First-principles data

1. K3HfTa2O9 in P-3m1, neutral potassium vacancy (VK) (site 1 of 2), 45-atom host supercell, chemical potentials taken from the elemental phases: DFT (r2SCAN) formation energy E_f 5.2 eV
2. Ga4NP2As in Cm, substitutional sulfur impurity at the phosphorus site (SP) (site 2 of 4), 1 in every 12 substituted: PET-OMAD-S+D3(BJ) (machine-learned potential) ΔE_sub -0.4 eV
3. nine-layer rhombohedral BaRuO3, substitutional calcium impurity at the barium site (CaBa) (site 2 of 2), 1 in every 6 substituted: DFT (LDA) (remark: doubtful: it includes the strain energy of another functional's geometry) ΔE_sub 1.0 eV
4. Pb2Sn2SeTe3 in C2/m, substitutional chlorine impurity at the tellurium site (ClTe) (next to 4 Pb and 2 Sn), 16.7% Cl doping: TASK calculated width of the largest electronic gap close to EF 0.594 eV, calculated E_gap (HOMO-LUMO) 0.000 eV
5. Ta3Nb4Mo in Im-3m: hybrid DFT (HSE06) calculated electronic band gap 0.0 eV
6. rutile TiO2(110) slab, 13.0-Å-thick slab: DFT (PBEsol) IP 7.4 eV [experiment: ionisation energy 8.2 eV ((110) face)]
7. Zr6N2O(001) slab in Pnnm, 4.9-Å-thick slab: hybrid DFT (HSE06) (remark: doubtful: it includes the strain energy of another functional's geometry) E_surf 2.2 J m⁻²
8. Ba3Hf2BiO9 in P-3, Eu substituting for Ba (site 2 of 2), 1 in 9: hybrid DFT (HSE06) (remark: doubtful: the average over energy may be far from the value at the Fermi level itself, and can even change the other way) density of electronic states g(E) within roughly 0.4 eV on either side of the Fermi level 0.087 states/eV per atom